HSE06 run on LiScCuAl (F-43m), at the lattice parameters of LiScAuAl finished: calculated bandgap = 0.0 eV
HISS run on orthorhombic ruthenium diboride finished: atomic volume = 9 Å³ per atom; vs experiment: volume = 8.97 Å³/atom (diffraction)
PBEsol run on ZrTi2N3 (P-6m2) finished: wavenumber of the lowest-lying optical phonon at the Brillouin zone centre (negative if imaginary) = 85.72 cm-1
LAK run on LaCoZn (P-6m2), at the lattice parameters of LaIrZn (remark: doubtful: the cells may be in different spin or electronic states, so their differences needn't come from the stated change) finished: net magnetic moment μ = 0.4 Bohr magnetons per atom
r²SCAN run on LiCd2AlSe4 (I-42m) finished: wavenumber of the lowest-lying optical phonon at the Brillouin zone centre (negative if imaginary) = 55.63 cm-1
PBEsol run on CsInS2 (R-3m) finished: bulk modulus B = 46 GPa
SevenNet-0 (machine-learned potential) run on MgFeGa (I4mm) (remark: not the ground state) finished: atomic volume = 15 Å³ per atom
N12 run on In2AlP2As (P3m1) finished: formation energy from the elements = -0.2 eV atom⁻¹
r²SCAN run on rhombohedral nickel carbide, +2% strain along [11-20], no Poisson relaxation finished: wavenumber of the lowest-lying optical phonon at the Brillouin zone centre (negative if imaginary) = 129.1 cm-1
PBEsol run on AuIn2 (Fm-3m), -0.8% uniaxial strain along [111] finished: calculated bandgap = 0.0 eV; vs experiment: unstrained AuIn2 (Fm-3m): band gap = 0 eV (a metal, no gap)
HSE06 run on CuNb2Sb3 (P-4m2) finished: bulk modulus B = 134 GPa
AM05 run on InNi2Sn (P4/mmm) finished: atomic volume = 15 Å³ per atom
HSE06 run on Sn3Cd2HgTe6 (P3m1) finished: atomic volume = 40 Å³ per atom
r²SCAN run on CaLaPd2As2 (P-3m1) (remark: doubtful: the average over energy may be far from the value at the Fermi level itself, and can even change the other way) finished: electronic DOS in a window of about ±0.2 eV centered on the Fermi energy = 0.253 states/eV per atom
PBEsol run on GaAl3As3P (Pmm2) finished: calculated E_g^dir = 1.282 eV
LDA (VWN) run on Ga2AlP2As (I-4m2) finished: calculated bandgap = 1.3 eV